According to DFT-PBEsol, AlAu₂ (space group P6₃/mmc) has a calculated E_gap of 0.00 eV. In the lab, AlAu2 (phase not stated) shows a band gap of 0 eV (metallic, no gap).

According to PET-MAD-S 1.6 (machine-learned potential), δ′-niobium nitride (space group P6₃/mmc) has a bulk modulus B of 276 GPa. Experiment gives NbN (hexagonal epsilon-NbN, P63/mmc) a bulk modulus of 360 GPa (powder, synchrotron XRD in diamond-anvil cell).

According to DFT-r2SCAN, AuAg9InSn (space group P4mm) (+2% uniaxial strain along [001], other dimensions held) has a density of electronic states g(E) within roughly 0.4 eV on either side of the Fermi level of 0.288 states/eV per atom, a strain energy per atom of 2.955 meV atom⁻¹ and a uniaxial stress (tension positive) of 2.314 GPa.

At the DFT-PBE level, Au₃PdSn (space group P3m1) (under biaxial strain of -1.5% in the (0001) plane) shows a density of electronic states g(E) within roughly 0.2 eV on either side of the Fermi level of 0.446 states/eV per atom and a half-trace of the in-plane stress tensor (compression negative) of -1.918 GPa.